Measurements on MgSiN2 (Pna21) at ambient pressure find a density of 3140 kg/m³ (ceramic, 300 K). According to GGA-PBEsol, MgSiN2 (P3m1) (at 12 GPa) has a lattice constant a of 3.019 Å, a lattice constant c of 5.158 Å, a density of 3.279 g/cm³, a mean distance to the nearest neighbour of 1.757 Å and a mean distance from the Si site to its 4 nearest neighbours of 1.804 Å.
At the PBE+D3(BJ) level, monoclinic TiWMo2Se6Te2 (Cm) ((100) biaxial strain, ε = -0.5%) shows a lattice constant a of 26.59 Å, a lattice constant b of 3.320 Å, a lattice constant c of 5.821 Å, a density of 7.633 g/cm³, a mean distance to the nearest neighbour of 2.557 Å and a shortest distance from W to its first shell of neighbours of 2.528 Å.
At the GGA-PBE level, Tb3MnB7 (Cmcm) shows a lattice constant a of 3.449 Å, a lattice constant b of 15.82 Å and a lattice constant c of 9.335 Å.
At the GGA-PBE level, Mg3ZnO4 (R-3m) shows a lattice constant a of 3.022 Å, a lattice constant c of 29.55 Å, a density of 4.313 g/cm³, a mean distance to the nearest neighbour of 2.127 Å, a shortest distance from O to its first shell of neighbours of 2.114 Å and a longest distance from O to its first shell of neighbours of 2.166 Å.
Experiment gives Nb3Pt (Pm-3n) at ambient pressure a = 5.153 Å and a density of 11.5 g/cm³. According to GGA-PBEsol, A15 Nb3Pt (Pm-3n) (at 8 GPa) has a lattice constant a of 5.070 Å, a density of 12.07 g/cm³, a mean distance to the nearest neighbour of 2.610 Å, a shortest distance from Pt to its first shell of neighbours of 2.834 Å, a longest distance from Pt to its first shell of neighbours of 2.834 Å and a change in volume of -3.277 %.
At the r²SCAN level, YScSi2O7 (C2) shows a lattice constant a of 6.716 Å, a lattice constant b of 8.678 Å, a lattice constant c of 4.684 Å, a density of 3.752 g/cm³, a mean distance to the nearest neighbour of 1.724 Å and a β of the conventional cell of 101.6 °.
In experiments on unstrained Li2TiO3 (β, C2/c), the density is 3.413 g/cm³ (ceramic, biphasic sample, nominal 20 mol% Li2TiO3 in Li4SiO4, XRD Rietveld refinement). At the GGA-PBE level, monoclinic Li2TiO3 (C2/c) ((001) biaxial strain, ε = -1.6%) shows a lattice constant a of 5.141 Å, a lattice constant b of 8.496 Å, a lattice constant c of 5.092 Å, a density of 3.526 g/cm³, a mean distance to the nearest neighbour of 1.990 Å and a shortest distance from O to its first shell of neighbours of 1.965 Å.
At the r²SCAN level, orthorhombic Ta3Mo5 (Pmmm) ((010) biaxial strain, ε = +1.5%) shows a lattice constant a of 3.256 Å, a lattice constant b of 4.433 Å, a lattice constant c of 9.267 Å, a density of 12.69 g/cm³, a mean distance to the nearest neighbour of 2.751 Å and a shortest distance from Ta to its first shell of neighbours of 2.750 Å.
According to GGA-PBEsol, orthorhombic NbMo (Cmmm) has a lattice constant a of 3.196 Å, a lattice constant b of 4.547 Å, a lattice constant c of 4.481 Å, a density of 9.632 g/cm³, a mean distance to the nearest neighbour of 2.752 Å and a shortest distance from Nb to its first shell of neighbours of 2.752 Å.
According to GGA-PBE, rhombohedral TiVO3 (R3c) ((11-20) biaxial strain, ε = -2.4%) has a lattice constant a of 4.956 Å, a lattice constant c of 14.06 Å, a density of 4.805 g/cm³, a mean distance to the nearest neighbour of 1.976 Å, a shortest distance from O to its first shell of neighbours of 1.970 Å and a longest distance from O to its first shell of neighbours of 2.097 Å.
In the lab, unstrained Ba2ZrO4 (I4/mmm) shows a = 4.205, c = 13.587 Å (diffraction). According to GGA-PBE, Ruddlesden-Popper Ba2ZrO4 (-1.5% uniaxial strain parallel to [110]) has a lattice constant a of 4.203 Å, a lattice constant c of 13.62 Å, a density of 5.934 g/cm³, a mean distance to the nearest neighbour of 2.273 Å, a shortest distance from Zr to its first shell of neighbours of 2.101 Å and a longest distance from Zr to its first shell of neighbours of 2.135 Å.
According to GGA-PBE, ScTaFe3Pt3 (P-4m2) (+2% biaxial strain in the (001) plane) has a lattice constant a of 3.925 Å, a lattice constant c of 7.759 Å, a density of 13.60 g/cm³, a mean distance to the nearest neighbour of 2.698 Å, a shortest distance from Sc to its first shell of neighbours of 2.775 Å and a longest distance from Sc to its first shell of neighbours of 2.865 Å.
At the GGA-PBE level, K2TaNbO6 (P4/mmm) shows a lattice constant a of 5.695 Å, a lattice constant c of 4.027 Å, a density of 5.696 g/cm³ and a mean distance to the nearest neighbour of 2.180 Å.
According to r²SCAN, an atomically thin sheet of WMoS2Te2 has a lattice constant a of 3.379 Å, a lattice constant b of 5.798 Å, a mean distance to the nearest neighbour of 2.507 Å, a height between the outermost atoms of 3.671 Å, a shortest distance from W to its first shell of neighbours of 2.390 Å and a longest distance from W to its first shell of neighbours of 2.390 Å.
According to GGA-PBEsol, orthorhombic Fe4Ni (Fmmm) ((001) biaxial strain, ε = +2%) has a lattice constant a of 2.887 Å, a lattice constant b of 3.988 Å, a lattice constant c of 19.27 Å, a density of 8.446 g/cm³, a mean distance to the nearest neighbour of 2.404 Å and a shortest distance from Fe to its first shell of neighbours of 2.400 Å.
At the r²SCAN level, rhombohedral MgZnO2 (R-3m) shows a lattice constant a of 3.000 Å, a lattice constant c of 14.63 Å, a density of 5.315 g/cm³ and a mean distance to the nearest neighbour of 2.107 Å.